DFT results

## rutile hafnium oxide (P42/mnm)
r²SCAN results
mean atomic volume: 12.4 Å³ per atom
lab value: HfO2 (P21/c): volume = 11.53 Å³/atom (diffraction)

## monoclinic NbS2Cl2 (C2/m), neutral V_{Cl} defect, 30-atom cell, from the pure elements
PBE+D3(BJ) results
E_form: 3.11 eV